First-principles data

formula; symmetry; theory; average volume per atom [Å^3/atom]; experiment
tetragonal BaLa3Pd; I4mm; r²SCAN; 39.6; -
Na2AlGaS4; I-4; MS-PBEl; 23.4; -
NbAs; I41md; BLYP; 18.8; volume 17.39 Å³/atom (diffraction)
tetragonal ScHfP2; P4/mmm; SevenNet-0 (machine-learned potential); 18.3; -